Simulation summary

DFT (r2SCAN) run on smithsonite (ZnCO3) (space group R-3c), +1.6% biaxial strain in the (0001) plane, other dimensions held (remark: without LO-TO splitting) finished: highest zone-center phonon frequency = 1394 cm⁻¹ [lab value: unstrained ZnCO3 (R-3c): highest zone-centre phonon = 1408 cm⁻¹ (powder, Raman)]
DFT-PBEsol run on TiSi (space group Cmmm), biaxial ε_∥ = +4.5%, (010) plane finished: volume = 14.3 Å³ per atom
PET-OMAD-S+D3(BJ) (machine-learned potential) run on Ba2LaNbO6 (space group C2/m), biaxial ε_∥ = +2%, (001) plane finished: energy relative to the unstrained cell = 5.556 meV/atom, mean in-plane stress, positive in tension = 2.818 GPa
PBE0@PBE run on YAl3N4 (space group Cmmm), +3% biaxial strain in (001), no Poisson relaxation finished: calculated band gap = 3.71 eV
rev-vdW-DF2 run on PbSnI4 (space group R-3m), +1.5% biaxial strain in the (0001) plane, other dimensions held finished: calculated band gap = 1.90 eV
PBE+D3(BJ) run on InTaAs2Cl2 (space group Pm) finished: lattice constant a = 5.998 Å, lattice constant b = 3.617 Å, lattice constant c = 7.102 Å, density = 5.579 g/cm³, mean distance to the nearest neighbour = 2.549 Å, β of the conventional cell = 93.81 °
MACE-MPA-0+D3(BJ) (machine-learned potential) run on Ta2O5 (space group C2/m), initially C2/m finished: volume = 13.6 Å³ per atom [lab value: Ta2O5 (Pmmm): volume = 12.73 Å³/atom (diffraction)]
DFT (r2SCAN) run on Zr2CSn MAX phase finished: lattice constant a = 3.379 Å, lattice constant c = 14.63 Å, density = 7.186 g/cm³, mean distance to the nearest neighbour = 2.512 Å, shortest distance from C to its first shell of neighbours = 2.315 Å, longest distance from C to its first shell of neighbours = 2.315 Å [lab value: a = 3.358, c = 14.57 Å (211 MAX phase), density = 7.16 g/cm³]
PET-OMAD-S (machine-learned potential) run on AgHgSbS3 (space group Cc) finished: formation energy = -0.19 eV per atom
MACE-MPA-0 (machine-learned potential) run on NiAs-type NiBi (space group P63/mmc), -1.6% biaxial strain in the (11-20) plane finished: volume = 19.6 Å³ per atom
DFT-PBE run on NbWSe4, freestanding sheet, ε_biax = +1.5% in plane finished: work function = 5.39 eV
PET-OMat-S (machine-learned potential) run on GeSSe, freestanding sheet, ε_biax = +0.8% in plane finished: energy relative to the unstrained cell = 1.274 meV/atom, mean in-plane stress, positive in tension = 0.701 N/m